DFT results

When ThSb2 (P4/nmm) is calculated with BLYP, the volume is 32.0 Å³ per atom. Experiment gives ThSb2 (P4/nmm) a volume of 28.97 Å³/atom (diffraction).
We ran DFT (PBE) on SiGeSeS3 (P1) and found that its electron effective mass is 0.88 electron masses.